First-principles data

Task: estimate the vdW-DF3-opt1 result for MgZrCo (Cmcm) (at 6 GPa).
Answer: volume 17 Å³/atom

Q: What does DFT (r2SCAN) give for hexagonal SnNbTiC (P6₃mc)?
A: The volume is 15 Å³/atom.

Q: What does DFT (r2SCAN) give for rhombohedral Ga₂NP (R3m) (+1% uniaxial strain along [1-100])?
A: The volume is 16 Å³/atom.

Experiment gives unstrained ZnS (15-layer polytype, R3m) a volume of 19.85 Å³/atom (diffraction).
Q: What does Stillinger-Weber (force field) give for 15R-ZnS (R3m) (+2.4% uniaxial strain along [11-20])?
A: The volume is 20 Å³/atom.

Task: estimate the hybrid DFT (HSE06) result for trigonal Ag₂PtPd₃S₆ (P3̄m1).
Answer: volume 19 Å³/atom

Task: estimate the HISS result for orthorhombic WTiGe₄ (F222).
Answer: volume 15 Å³/atom

Task: estimate the DFT (PBEsol) result for Cs2SrH4 (I4/mmm).
Answer: volume 25 Å³/atom

Task: estimate the DFT (r2SCAN) result for rhombohedral Ga₂AuLa (R3̄m) (-1.5% biaxial strain in the (0001) plane).
Answer: volume 22 Å³/atom